Formula  Space group  Case  measured  Method  Shear elastic modulus [GPa]  E-modulus [GPa]
ScOsPdAl  F-43m, No. 216  -  -  r²SCAN  83  215
Nb4MoOs3  Im-3m, No. 229  -  -  GGA-PBE  88  238
Ti2CN  P4/mmm  no spin  Ti2CN (alloy, Fm-3m): Young's modulus = 430 GPa (sound velocity)  r²SCAN  214  513
RaBaPb  Pnma, No. 62  -  -  r2SCAN+rVV10  11.7  29.6
BiPtI  P42/mmc, No. 131  -  -  r2SCAN+rVV10  13  34
BiMg2AlO6  R3, No. 146  -  -  r²SCAN  92.5  233
WC-type niobium(III) nitride  -  -  NbN (hexagonal epsilon-NbN, P63/mmc): shear modulus = 200.5 GPa (ceramic, 300 K, ultrasonic interferometry); NbN (hexagonal): Young's modulus = 480 GPa  GGA-PBE  212  520
lithium rhenate(VII)  R-3, No. 148  -  -  r2SCAN+rVV10  5  11
AlVN2  R-3m, No. 166  -  -  r²SCAN  220  520
KTa(BO3)2  R-3, No. 148  -  -  r²SCAN  37  92
K2NaAlP2  Ibam, No. 72  -  -  r²SCAN  18  45
Ba2MnTiO6  R3m, No. 160  -  -  r²SCAN  72  183
Lu3RhPd2Ga3  P-62m, No. 189  -  -  r²SCAN  27  75
infinite-layer EuNiO2  -  -  -  r²SCAN  81  207
MgCd2S3  Imm2, No. 44  -  -  r2SCAN+rVV10  17  48
La2CoAlO6  Fm-3m, No. 225  -  -  r2SCAN+U  140  346